gadolinium hexaboride [Pm3̄m, no. 221], on the lattice of LaB6 by DFT-PBE -> largest spin moment on one atom 6.594 μB; vs measured: unstrained GdB6 (Pm-3m): ordered moment 6.9 μB (for Gd, neutron diffraction)
Hg4CrGaO7 [P63/mmc] by DFT-r2SCAN -> largest spin moment on one atom 3.050 μB
α-manganese sulfate, spins alternating (001) planes by DFT-r2SCAN -> largest spin moment on one atom 4.589 μB, energy relative to the ferromagnetic start -9.43 meV per Mn atom; vs measured: MnSO4 (Cmcm): ordered moment 4.8 μB (for Mn, 4.2 K, neutron powder diffraction)
Na2NiTiO4 [P2/m] by DFT-r2SCAN -> largest spin moment on one atom 1.612 μB
copper selenate [Cmcm, no. 63] by PBEsol+U -> largest spin moment on one atom 0.741 μB; vs measured: CuSeO4 (Pnma): ordered moment 0.9 μB (for Cu, 7.2 K)
Gd₂Cu₉Al [Cmmm, no. 65] by PBE+U -> largest spin moment on one atom 6.930 μB
Na₃Fe₂O₄ [Cmcm, no. 63] by DFT-r2SCAN -> largest spin moment on one atom 3.570 μB
NaCl-type gadolinium bismuthide, +1.6% biaxial strain in the (111) plane by DFT-PBEsol -> largest spin moment on one atom 6.778 μB, energy relative to the unstrained cell 3.590 meV/atom, mean in-plane stress, positive in tension 1.198 GPa
MoReTe4 [P-6m2] by rev-vdW-DF2 (remark: doubtful) -> largest spin moment on one atom 0.374 μB
chromium(II) bromide [C2/m, no. 12], at 3 GPa by DFT-PBE (remark: not the ground state) -> largest spin moment on one atom 3.733 μB
calcite-type iron borate by HSE03 (remark: not the ground state) -> largest spin moment on one atom 4.124 μB; vs measured: ordered moment 4.7 μB (for Fe, 77 K)
Cs₂CrMnF₁₀ [Pmc2₁, no. 26] by DFT-r2SCAN -> largest spin moment on one atom 2.790 μB
Sb₂Ni₂Al₂O₉ [Pbam, no. 55] by DFT-r2SCAN -> largest spin moment on one atom 1.410 μB
Cr₂FeCoO₆ [R3, no. 146] by DFT-r2SCAN -> largest spin moment on one atom 3.877 μB
YNi2Si [P63/mmc] by DFT-PBE -> largest spin moment on one atom 0.000 μB
GdCoPd₁₂ [Fm3̄c, no. 226] by PBE+U -> largest spin moment on one atom 6.920 μB